Calculated properties

Formula, Symmetry, Functional, V/N [Å3/atom], measured
monoclinic Tl2CeP2S7, "P21/c, #14", HSE06, 27.4, "volume = 25.06 Å³/atom (175 K, diffraction)"
B2 LuIr, Pm-3m, revPBE+D3, 18.1, volume = 18.46 Å³/atom (diffraction)
trigonal Ba3MgTa2O9, "P-3m1, #164", optB86b-vdW, 13.7, volume = 13.65 Å³/atom (diffraction)
Ag2MoI4O14, C2/c, HSE06+D3, 14.4, "volume = 14.80 Å³/atom (293 K, diffraction)"
cubic CrN, -, "MACE-MPA-0 (a learned potential that was trained on PBE), at its own relaxed structure and not DFT's", 8.7, volume = 8.92 Å³/atom (diffraction)
monoclinic Tl3CuNb2Se12, "P21/c, #14", optB86b-vdW, 26.4, "volume = 26.09 Å³/atom (175 K, diffraction)"
cubic GeTe, -, HSEsol, 25.6, volume = 26.81 Å³/atom (diffraction)
CaIrO3, Cmcm, revTPSS, 11.3, volume = 11.34 Å³/atom (diffraction)
zabuyelite (Li2CO3), -, PBE+D3, 9.6, volume = 9.73 Å³/atom (diffraction)
LaIn3, Pm-3m, HSEsol, 26.1, -
CdTe, -, vdW-DF3-opt2, 35.0, volume = 34.01 Å³/atom (diffraction)
orthorhombic Cs2ZnGe3Se8, "P212121, #19", revTPSS, 32.5, "volume = 30.14 Å³/atom (293 K, diffraction)"